DFT results

DFT-r2SCAN gives SrTa2O6 (Pnma) a density of 7.64 g cm⁻³, a decomposition energy ΔEd (compound minus competing phases) of -30 meV per atom and an E_coh of 7.16 eV atom⁻¹. r²SCAN+rVV10 predicts that the (10-11) surface plane of In3AsS3 (R3m, No. 160) has a specific surface energy of 0.29 J m⁻². DFT-r2SCAN predicts that the (001) surface plane of actinium mercury oxide AcHg2O (P4/nmm, No. 129) has a specific surface energy of 0.42 J m⁻². at 0 K, r²SCAN+rVV10 predicts that Mg(SH)I (P6_3mc, No. 186) has a largest clamped electro-optic coefficient of 3.85 pm/V, a highest clamped EO figure of merit n³r of 27.0 pm/V and a constant-strain n³r normalised by the permittivity along the field for the most favourable direction of 5.47 pm/V. Boltzmann equation in r²SCAN, with Zn's mass set to 24.3 gives LiNbO3-type ZnSnO3 (R3c, No. 161) (temperature: 300, mass of: Zn, mass: 24.3) a r2SCAN Boltzmann-transport lattice thermal conductivity κ_lat at room temperature, averaged over x, y and z, with the mass of one element artificially changed of 9.68 W/mK, a largest eigenvalue of κ_lat (r2SCAN, phonon BTE, T = 300 K, one element's mass altered) of 10.44 W/mK, a lattice thermal conductivity along the least conductive direction at room temperature (BTE, r2SCAN, one element's atomic mass modified) of 9.30 W/mK, a κL,max/κL,min at room temperature (r²SCAN, BTE, mass of one element modified) of 1.12, a mean phonon thermal conductivity of the isotopically pure crystal at room temperature from the Boltzmann transport equation in r2SCAN, with the mass of one element altered of 9.79 W/mK and a mean phonon Γ/ω at room temperature (r2SCAN BTE, atomic mass of one species altered) of 1.90 %. rev-vdW-DF2 predicts that the praseodymium neodymium telluride Pr3Nd2Te6 (C2/m, No. 12) has a V/N of 34.0 A^3/atom. r²SCAN+rVV10 gives the (0001) surface plane of strontium silicide Sr5Si7 (P-62m, No. 189) a specific surface energy of 0.79 J m⁻². DFT-r2SCAN predicts that Li2Ca3N6 (P63/mcm) has a Fermi velocity (RMS average) of 3.87 10⁵ m/s, a ħω_p,a of 1.40 eV, an unscreened plasma frequency along b of 1.58 eV and a Drude plasma frequency for E ∥ c of 4.11 eV. r²SCAN+rVV10 predicts that SrIn2O4 (Pnma) has an elastic shear modulus of 73 GPa and a modulus of elasticity in tension of 190 GPa. DFT-r2SCAN predicts that ScCoB4 (Pbam) has a bulk modulus B0 of 235 GPa. DFT-r2SCAN predicts that monoclinic AlNbO4 (C2/m) has a V/N of 11.8 A^3/atom. DFT-r2SCAN gives LuCu2O4 (I41/a) a density of 8.22 g cm⁻³, a decomposition energy ΔEd (compound minus competing phases) of -67 meV per atom and an E_coh of 5.21 eV atom⁻¹. r²SCAN+U, with HSE06's ε∞ gives the gallium vanadium oxide Ga2V4O11 (P-1, No. 2) an εs of 24.1. DFT-HSE06 gives the lithium titanium sulfide Li8TiS6 (P6_3cm, No. 185) a calculated band-gap energy of 3.48 eV. phonons alone in PBEsol, with the spins held in order, at 300 K gives the copper manganese titanium selenide Cu2MnTi3Se8 (R-3m, No. 166) an electron MFP for e-ph scattering ℓe-ph(300 K) of 3.0 nm and an electron-phonon resistivity ρe-ph at room temperature of 134.04 micro-ohm cm. vdW-DF3-opt2 predicts that 1T-WS2 (P-3m1) has a density of 7.72 g cm⁻³, a decomposition energy ΔEd (compound minus competing phases) of 290 meV per atom and a N(EF) of 0.38 per eV per atom. Experimentally, WS2 (tungstenite, hexagonal, P63/mmc) has a density of 7.733 g/cm³ (299 K, X-ray cell volume). DFT-r2SCAN gives the (101) surface of Tm4ZrN5 (C2/m) a specific surface energy of 1.37 J m⁻². DFT-r2SCAN gives As3Se2 (R-3m, No. 166) a phonon-limited electrical resistivity at room temperature in the lowest-resistivity direction of 57.32 micro-ohm cm. the Bethe-Salpeter equation (on r²SCAN's bands) gives ABW-type RbAlSiO4 a BSE-calculated electron–hole binding energy of the lowest-lying spin-singlet exciton of 0.968 eV, a singlet–triplet energy gap ΔEST of 122.1 meV, a first bright exciton's oscillator strength in its most strongly absorbed polarisation of 0.473 per nm³, a total oscillator strength f_tot of the first bright exciton of 0.16 per nm³, an energy of the first non-dark singlet exciton relative to the lowest singlet of 503 meV and an energy offset ΔE of the lowest optically bright exciton from the lowest singlet state of 503 meV. DFT-HSE06 predicts that 1T-Li2NiO2 has a V/N of 8.3 A^3/atom. In experiments on Li2NiO2 (Immm), the volume is 9.39 Å³/atom (diffraction). DFT-r2SCAN gives the (111) surface plane of YMn4Ga4Al4 intermetallic (I4/mmm, No. 139) a specific surface energy of 1.45 J m⁻². DFT-r2SCAN predicts that the gadolinium vanadium boride GdVB4 (Pbam, No. 55) (remark: the magnetic order is undecided) has a highest magnetic moment on any atom of 6.96 μB, a μ_0M_s of 1.32 T, a modulus of the electron spin polarization P(EF) of 27 % and an energy change from FM to the most stable non-FM ordering of 1 meV per magnetic atom. DFT-r2SCAN predicts that Ag3Al4 intermetallic (C2/m, No. 12) has a density of 6.19 g cm⁻³, a decomposition energy ΔEd (compound minus competing phases) of 73 meV per atom, an E_coh of 3.25 eV atom⁻¹ and a N(EF) of 0.35 per eV per atom. DFT-r2SCAN gives the zirconium copper tin hydride Zr3Cu3Sn3H2 (P-62m, No. 189) a magnetic moment of 0.00 μB/atom. DFT-r2SCAN predicts that Sr2ScRuO6 (C2/m) has a bulk modulus B0 of 166 GPa. r²SCAN+rVV10 predicts that In4SnS8 (R3m) has a lattice thermal conductivity along the most conductive direction at room temperature (BTE, r2SCAN) of 3.63 W/mK. Meep, on r²SCAN+rVV10 with the gap of HSE06 gives Al2GeSe (I-42d, No. 122) a metalens zone efficiency at 633 nm of 83.7 %. r²SCAN+rVV10 gives ScGeTe4 (Cmc2_1, No. 36) (remark: without scattering by electrons; metallic, and in good metals electrons carry most of the heat; the lattice part leaves out scattering by electrons, so may be too high) a BTE-calculated LTC along the a axis at room temperature using r2SCAN of 3.76 W/mK, a phonon thermal conductivity along b at room temperature from r²SCAN Boltzmann transport calculations of 0.61 W/mK, a lattice thermal conductivity along the c axis at room temperature (BTE, r2SCAN) of 1.19 W/mK, an isotope-pure κph at room temperature, averaged over directions (BTE, r2SCAN) of 1.89 W/mK and a lattice thermal conductivity along the most conductive direction at room temperature (BTE, r2SCAN) of 3.76 W/mK. DFT-r2SCAN predicts that the (10-13) surface plane of holmium nitride Ho3N2 (P-3m1, No. 164) has an E_vac − EF of 2.66 eV. DFT-r2SCAN predicts that the copper chromium fluoride CuCrF6 (R-3, No. 148) has a density of 4.30 g cm⁻³, a decomposition energy ΔEd (compound minus competing phases) of -38 meV per atom and an E_coh of 4.00 eV atom⁻¹. strained cells' levels (r²SCAN, without spin-orbit coupling) predicts that the strontium bismuth telluride SrBi2Te4 (R-3m, No. 166) (temperature: 600, bands: hse06, carriers: electrons, doping: 19) has an electron deformation potential of 3.4 eV. r²SCAN+rVV10 predicts that the potassium manganese sulfide K2MnS2 (Ibam, No. 72) has a highest magnetic moment on any atom of 4.03 μB, a μ_0M_s of 0.00 T and an energy change from FM to the most stable non-FM ordering of -215 meV per magnetic atom. Experiment gives it an ordered moment of 2.279 μB (orthorhombic K2MnS2 type, single crystal, for Mn, 4 K, single-crystal neutron diffraction).